First-principles data

Ga6P4AsSb (P3m1)
functional: PBEsol
Voigt–Reuss–Hill shear modulus: 41.59 GPa
VRH-averaged elastic modulus E: 104.8 GPa
single-crystal elastic constant C11: 129.8 GPa
single-crystal elastic constant C12: 49.62 GPa
single-crystal elastic constant C13: 34.09 GPa
single-crystal elastic constant C33: 160.8 GPa

Ag2Cu3Ni (P-3m1), under uniaxial strain of +1% in the [0001] direction
functional: r²SCAN
remark: without LO-TO splitting
highest phonon wavenumber at q = 0 (without LO–TO splitting): 263 1/cm

InPt4Ba (F-43m)
functional: optB86b-vdW
average volume per atom: 19.7 Å3/atom

YWN3 (Pm)
functional: TASK
average electron effective mass: 0.38 m_e

SnMn2 (P4/nmm)
functional: PBEsol
remark: doubtful
formation energy per atom: 0.11 eV/atom

WNbSSe3 (P3m1)
functional: rVV10
minimum optical phonon frequency ω_min at the Γ point (imaginary modes negative): 20.91 1/cm

ordered PtS1.5Te0.5 (P3m1), +1.5% (0001) biaxial strain
functional: r²SCAN+D3(BJ)
DOS within ~0.2 eV of EF: 0.166 states/eV per atom
energy difference ΔE with respect to the unstrained lattice: 4.777 meV/atom
average of the two in-plane principal stresses (tension taken as positive): 2.553 GPa

chalcopyrite InCuTe2, [100] axis strained by -3%, remaining dimensions unchanged
functional: r²SCAN
mean nearest-neighbor separation: 2.618 Å
d_min(Cu–first shell): 2.557 Å
maximum first-shell bond length around copper: 2.558 Å

rutile SnO2 (P4_2/mnm), under uniaxial strain of +1.2% in the [100] direction
functional: HSE06
calculated minimum direct band gap: 2.839 eV
expt.: unstrained SnO2 (rutile, P42/mnm): band gap = 3.7 eV (0 K)

eta-Sn4Au (Ccce), under uniaxial strain of +0.8% in the [001] direction
functional: PBEsol
average volume per atom: 25.0 Å3/atom
expt.: unstrained Sn4Au (Aea2): volume = 24.84 Å³/atom (diffraction)

InSc2YN4 (P4/mmm)
functional: r²SCAN
remark: doubtful: two programs disagree under PBEsol
minimum optical phonon frequency ω_min at the Γ point (imaginary modes negative): 84.80 1/cm

WMoRu5Cu (Amm2)
functional: r²SCAN
bulk resistivity at room temperature: 29.5 μΩ cm

Tl2SrO2 (R-3m), lattice fixed to that of CaTl2O2
functional: HSEsol
calculated Eg: 2.27 eV

PbAg3Ba (I4mm)
functional: PET-OMAD-S (machine-learned potential)
formation energy per atom: -0.17 eV/atom

ZnCu2SiS2Se2 (Fmm2), under 6 GPa pressure
functional: HSE06
calculated minimum direct band gap: 2.252 eV

GaPrSe2 (Pm)
functional: HSE06
largest local spin magnetic moment μ_spin: 1.915 Bohr magnetons